1. hexagonal GeMn$_3$Ti$_2$ [P6$_3$/mmc, hexagonal]: DFT-r2SCAN bulk modulus 95 GPa
2. NiHf(BO3)2 [R-3]: r2SCAN+U bulk modulus 174 GPa
3. tetragonal BeCo$_2$Fe$_3$ [P4/mmm, tetragonal]: DFT-r2SCAN bulk modulus 177 GPa
4. triclinic La$_2$MnNiO$_6$ [P$\bar{1}$, triclinic]: r2SCAN+U bulk modulus 122 GPa
5. trigonal BiGaSeZn [P3m1, trigonal]: r2SCAN+D4 bulk modulus 51 GPa
6. orthorhombic N$_2$Ti$_4$Zn [Cmcm, orthorhombic]: DFT-r2SCAN bulk modulus 193 GPa
7. wurtz-kesterite Ag$_2$S$_4$SiZn: r2SCAN+rVV10 bulk modulus 71 GPa
8. Ti5Fe2SiC5 [P4/mmm]: DFT-r2SCAN bulk modulus 224 GPa
9. rhombohedral Al$_2$GeMgO$_6$ [R$\bar{3}$, rhombohedral]: DFT-r2SCAN bulk modulus 219 GPa
10. NiAs-type FeSb: DFT-r2SCAN bulk modulus 72 GPa
11. Rb3Ba7Ni5Ir5O30 [R3m]: DFT-r2SCAN bulk modulus 115 GPa
12. cubic BSnY$_3$ [Pm$\bar{3}$m, cubic]: r2SCAN+rVV10 bulk modulus 71 GPa
13. chalcopyrite As$_2$BeGe: r2SCAN+rVV10 bulk modulus 79 GPa
14. trigonal AuBiIn$_2$ [P$\bar{3}$m1, trigonal]: r2SCAN+rVV10 bulk modulus 64 GPa
15. orthorhombic AgCl$_5$Li$_2$Na$_2$ [Immm, orthorhombic]: DFT-r2SCAN bulk modulus 34 GPa
16. WC [Fm-3m]: DFT-r2SCAN bulk modulus 385 GPa [lab value: WC (P-6m2): bulk modulus 384 GPa (multi-anvil XRD equation of state)]